Computed values

Formula, Space group, Case, lab value, Method, Remark, Result
Ge4S5Se2Te, "Cm, No. 8", constrained to the Sn4S5Se2Te lattice, -, rSCAN, -, theoretical band-gap energy 0.00 eV
fcc In, -, -, In (I4/mmm): volume = 25.49 Å³/atom (diffraction), WC, -, cell volume per atom 26.0 Å^3/atom
sodium hafnium chloride (Na2Hf3Cl8), "R3m, No. 160", -, -, WC, doubtful: it includes the strain energy of another functional's geometry, formation energy per atom -1.56 eV/atom
SnGe2N4, "Imma, No. 74", "(001) biaxial strain, ε∥ = +2%, ε⊥ = 0", -, GGA-PBE, -, hole effective mass (harmonic mean over directions) 0.721 m_e
NaCuClI, "R3m, No. 160", under an applied pressure of 2 GPa, -, GGA-PBE, -, lowest Γ-point phonon frequency excluding acoustic modes (imaginary reported as negative) 60.16 cm^-1; mean high-frequency relative permittivity 4.279
indium yttrium aluminum nitride (InYAl2N4), "Pm, No. 6", -, -, PBE0@PBE, -, theoretical band-gap energy 2.90 eV
tantalum niobium carbide (TaNbC2), "Pmm2, No. 25", -, -, PET-OMat-S (machine-learned potential), -, "Voigt–Reuss–Hill shear modulus 103.4 GPa; isotropic Young's modulus in the Voigt–Reuss–Hill (VRH) scheme 275.0 GPa; VRH Poisson's ratio 0.330; speed of sound (longitudinal, polycrystalline) 6.204 km s⁻¹; isotropic aggregate VS 3.124 km s⁻¹; Debye temperature from elastic constants 459.8 K"
HgZnSe2, P3m1, P3m1 order with 25% unlike pairs, -, GGA-PBE, -, unit-cell edge length a 4.231 Å; lattice constant c 13.99 Å; D_calc 6.491 g/cm³; mean nearest-neighbour distance 2.564 Å
MoSeTe, P-3m1, +3% biaxial strain in the (0001) plane, -, DFT-LDA, -, lowest Γ-point phonon frequency excluding acoustic modes (imaginary reported as negative) 27.93 cm^-1
indium aluminum oxide (InAlO3), "R3m, No. 160", -, -, GGA-PBEsol, -, D_calc 5.558 g/cm³; mean nearest-neighbour distance 1.973 Å; unit-cell edge length a 3.282 Å; lattice constant c 36.47 Å; average first-shell bond length around the In site 2.131 Å
rock-salt TaC, -, -, -, optB88-vdW, -, N(E) within ~0.2 eV of EF 0.321 states/eV per atom; ⟨vF⟩ 9.472 10⁵ m/s
barium zirconium tin oxide (Ba2ZrSnO6), "P4/mmm, No. 123", -, -, rigid-ion Morse (force field), without LO-TO splitting, highest Γ-point phonon frequency 846 cm^-1
Al2CO, "P-4m2, No. 115", -, -, HSEsol, -, theoretical band-gap energy 1.93 eV
ScTlSeTe, "R3m, No. 160", -, -, GGA-PBE, -, formation energy per atom -1.08 eV/atom
hafnium zirconium titanium oxide (Hf2ZrTiO8), "Cmmm, No. 65", (010)-plane biaxial strain: +1.2%, -, GGA-PBEsol, without LO-TO splitting, highest Γ-point phonon frequency 776 cm^-1
PtNi2GeSi2, "Pm, No. 6", -, -, PET-OMat-S (machine-learned potential), -, "Voigt–Reuss–Hill shear modulus 50.75 GPa; isotropic Young's modulus in the Voigt–Reuss–Hill (VRH) scheme 137.3 GPa; VRH Poisson's ratio 0.353; speed of sound (longitudinal, polycrystalline) 4.927 km s⁻¹; isotropic aggregate VS 2.351 km s⁻¹; Debye temperature from elastic constants 332.3 K"
Ir2TlPb2, P-3m1, -, -, PET-OMat-S (machine-learned potential), -, Voigt–Reuss–Hill shear modulus 19.83 GPa; isotropic Young's modulus in the Voigt–Reuss–Hill (VRH) scheme 55.64 GPa; elastic stiffness coefficient c11 120.3 GPa; elastic stiffness coefficient c12 86.75 GPa; elastic stiffness coefficient c13 86.32 GPa; elastic stiffness coefficient c33 104.2 GPa
H12CuSiN2O6, "P-1, No. 2", -, -, r2SCAN+D3(BJ), -, cell volume per atom 6.6 Å^3/atom
tungsten molybdenum sulfide (W3MoS8), "P-6m2, No. 187", applied [1-100]–[0001] shear of +0.75%, -, PBE+D3(BJ), doubtful, electron effective mass 0.57 m_e
Co-Ni-Sn compound CoNiSn2, "Pnnm, No. 58", -, -, GGA-PBE, -, N(E) within ~0.2 eV of EF 0.614 states/eV per atom
tantalum vanadium nitride (TaVN2), "P4/mmm, No. 123", -, -, GGA-PBEsol, doubtful, ⟨vF⟩ 4.817 10⁵ m/s
beta-Y2Si2O7, -, (100)-plane biaxial strain: -2%, -, HSE06@PBE, -, theoretical smallest direct gap 6.614 eV
K3Ni2O4, Cmcm, -, -, r2SCAN meta-GGA, -, maximum site-projected spin moment 0.520 Bohr magnetons
LiHS, "Pmc21, No. 26", -, -, HSE06@PBE, -, theoretical band-gap energy 4.62 eV